[DFT (r2SCAN)] trigonal Ba2SrHf3O9 (P-3m1) (remark: doubtful: it includes the strain energy of another functional's geometry): heat of formation = -3.62 eV/atom
[DFT-PBEsol] tetragonal BaO2 (I4/mmm) (remark: without LO-TO splitting): top zone-centre optical mode = 919 1/cm [experiment: highest zone-centre phonon 843 cm⁻¹ (powder, Raman)]
[HISS] tetragonal TaNbW6 (P4/mmm): calculated band-gap energy = 0.00 eV
[DFT-PBEsol] Hf2GaP (Cmcm): heat of formation = -0.95 eV/atom
[DFT-PBEsol] cubic WNi3 (Pm-3n): heat of formation = -0.09 eV/atom
[MACE-MPA-0 (machine-learned potential)] cubic ZrNbMoIr (F-43m) (remark: without LO-TO splitting): top zone-centre optical mode = 216 1/cm
[r²SCAN+rVV10] rhombohedral In2PbCl6 (R3): calculated band-gap energy = 3.10 eV
[DFT (r2SCAN)] L12 Pd3Sn: unit-cell edge length a = 4.002 Å, calculated density = 11.35 g/cm^3, avg. NN distance r_NN = 2.829 Å, average distance between Pd and its 12 nearest neighbours = 2.829 Å [experiment: a = 3.97 Å (cubic (fcc))]
[SOGGA11] tetragonal CaMgPtGe2 (I-4m2): V/N = 20.2 Å³/atom
[DFT (r2SCAN)] orthorhombic Y3TaO7 (C2221): lowest zone-center optical phonon frequency (negative if imaginary) = 86.23 1/cm, mean electronic dielectric constant ε_∞ = 4.189, directionally averaged long-wavelength refractive index = 2.047
[DFT (r2SCAN)] tetragonal ScAlGe (I4/mmm): ρ_0λ along c = 15.23 10⁻¹⁶ Ω m²
[SevenNet-l3i5+D3(BJ) (machine-learned potential)] orthorhombic AlInO2Cl2 (Pmm2): V/N = 17.4 Å³/atom